1. BaPtGe (P213), (001) surface, 10.3 Å film: SCAN (remark: doubtful: it includes the strain energy of another functional's geometry) surface energy 0.99 J/m²
2. Zr2Ir (I4/mcm), (101) surface, 8.5 Å film: DFT (LDA) (remark: doubtful: it includes the strain energy of another functional's geometry) surface energy 2.04 J/m²
3. orthorhombic PdGe: DFT-r2SCAN density of states within about 0.4 eV of the Fermi level 0.280 states/eV per atom
4. Sr₂CuAsO₆ (#225), indium substitutional on arsenic (In_{As}), 1 in 4: DFT-r2SCAN (remark: doubtful: it includes the strain energy of another functional's geometry) substitution energy 1.99 eV
5. hexagonal CdTe, (10-10) slab, 4.0 Å film: HSE06@PBE calculated band gap 2.48 eV [measured: CdTe (wurtzite, P63mc): band gap = 1.53 eV (nanostructure, micro-photoluminescence)]
6. ordered In₀.₅Ga₀.₅N (#8), (010) slab, 8.5 Å film: DFT-PBE mean distance to the nearest neighbour 1.983 Å, distance between the film's outermost nuclei 7.119 Å, shortest distance between two atoms 1.867 Å
7. CsKSe (#216), (110) slab, 8.5 Å film: revTPSS (remark: doubtful: it includes the strain energy of another functional's geometry) surface energy 0.17 J/m²
8. WSeTe, neutral missing tungsten atom (v_{W}) in a sheet, 36-atom cell: DFT-PBEsol (remark: doubtful) net spin moment of the cell 2.039 μB
9. PbZrS₃ (#62), (010) slab, 5.6 Å film: DFT (LDA) mean distance to the nearest neighbour 2.466 Å, distance between the film's outermost nuclei 5.932 Å, shortest distance between two atoms 2.351 Å
10. SrSi (#63), (100) slab, 4.7 Å film: rev-vdW-DF2 work function 2.61 eV
11. In₃Ga₂AlP₆ (#5), (100) slab, 12.0 Å film: DFT-PBE electron affinity 4.00 eV
12. ordered In₀.₅Ga₀.₅S (#160): PBE+D3(BJ) volume 23.7 Å³ per atom
13. InGa₂N₃ (#44), (010) slab, 15.0 Å film: HSE06@PBE ionization potential 6.61 eV
14. W₅Mo (#65), (010) slab, 6.8 Å film: DFT-PBE mean distance to the nearest neighbour 2.697 Å, distance between the film's outermost nuclei 4.366 Å, shortest distance between two atoms 2.691 Å
15. PbHgTe2 (R3m), sheet, 3 layers: PBE+D3(BJ) calculated smallest direct gap 0.412 eV
16. rhombohedral CrCl₃: r2SCAN+rVV10 calculated widest gap near the Fermi level 2.350 eV, calculated gap between filled and empty levels 2.350 eV [measured: optical gap = 1.76 eV (single crystal, low-temperature absorbance)]
17. YSc4AlN6 (Pm): DFT-HSE06 calculated band gap 1.16 eV
18. ordered Ga₀.₅Al₀.₅P (#160), (11-20) slab, 7.7 Å film: DFT-PBE electron affinity 4.27 eV
19. YVO4 (I41/amd), (110) surface, 7.5 Å film: RPBE electron affinity 4.57 eV
20. ordered Cd₀.₅Zn₀.₅S₀.₇₅Se₀.₂₅ (#8), gallium substitutional on cadmium (Ga_{Cd}) (next to 4 S), 1 in 8: DFT-PBE calculated widest gap near the Fermi level 1.098 eV, calculated gap between filled and empty levels 0.000 eV
21. ordered Ti₀.₅Zr₀.₅O₂ (#125): DFT-PBEsol volume 10.4 Å³ per atom
22. ordered RhSi₀.₅Ge₀.₅ (#26): PET-OMAD-S (machine-learned potential) energy of formation -0.73 eV per atom
23. Sb2SeTe2 (R3m): PET-OMat-S+D3(BJ) (machine-learned potential) energy of formation -0.18 eV per atom
24. Zr₂TiSi₃O₁₂ (#3): DFT-PBE volume 16.5 Å³ per atom
25. Ga₂Al₅As₇ (#1), neutral gallium-on-aluminum antisite (Ga_{Al}) (site 3 of 3), 28-atom cell, from the pure elements: PET-MAD-S 1.6 (machine-learned potential) defect formation energy 0.35 eV
26. MgCuO₂ (#38): DFT-r2SCAN volume 10.8 Å³ per atom
27. MoSSe (#8), atomically thin sheet, 2 layers: PBE+D3(BJ) cleavage energy 0.58 J/m²
28. LuNi₂B₂C (#139), (100) slab, 5.1 Å film: DFT (LDA) work function 4.55 eV
29. ordered SrSe₀.₂₅S₀.₇₅ (#221): DFT-PBE static permittivity 12.4
30. ZrMoIr₂Si₂ (#26), (010) slab, 21.7 Å film: DFT-PBEsol surface energy 2.80 J/m²
31. HfWV₂O₈ (#47): r2SCAN+rVV10 density of states within about 0.4 eV of the Fermi level 0.365 states/eV per atom, spin polarisation near the Fermi level 80.51 %, largest spin moment on one atom 1.761 μB
32. Ge₃SSeTe (#8), neutral native tellurium interstitial (Teᵢ), under -1.5% of biaxial strain in the (11-20) plane, 24-atom cell, from the pure elements: PET-OMat-S (machine-learned potential) defect formation energy 2.06 eV